Simulation summary

cobalt monoboride [#187], at the lattice parameters of RuB
functional: HSE
calculated band gap: 0.00 eV
expt.: unstrained CoB (Pnma): band gap = 0 eV (a metal, no gap)

Sc₂TiO₅ [#36]
functional: HSE
calculated band gap: 4.99 eV

Mg₂AsN₃ [#36]
functional: M08-SO
calculated band gap: 6.58 eV

magnesium peroxide [#205]
functional: DD-r2SCANH
calculated band gap: 8.98 eV
expt.: MgO2 (Pa-3): optical gap = 4.41 eV (nanostructure, UV-Vis absorption)

BaCuSn₃ [#107], (100) biaxial strain, ε = -1%
functional: GGA-PBEsol
calculated band gap: 0.00 eV

InAl₃N₄ [#6], (010) biaxial strain, ε = +1%
functional: HSE
calculated band gap: 3.20 eV

Cs₂Ca₂SbBi [#99]
functional: WC
calculated band gap: 1.27 eV

Na₂Al₂Po₃Te [#42]
functional: r²SCAN
calculated band gap: 1.40 eV

Hf₂NbIrO₈ [#35]
functional: DFT-LDA
calculated band gap: 0.39 eV

27R-silicon carbide [#160], +1% strain applied along the [0001] axis
functional: r2SCAN+D3(BJ)
calculated band gap: 2.35 eV
expt.: unstrained SiC (4H, P63mc): band gap = 3.26 eV (300 K)

Na2ZnO2 [I4/mmm]
functional: HSE
calculated band gap: 3.19 eV

HfTi2S3Se2Te [Cm]
functional: r2SCAN+D3(BJ)
calculated band gap: 0.00 eV